Formula; Method; Volume [A^3/atom]; expt.
tetragonal Fe2B; DFT-PBEsol; 9; volume 9.24 Å³/atom (diffraction)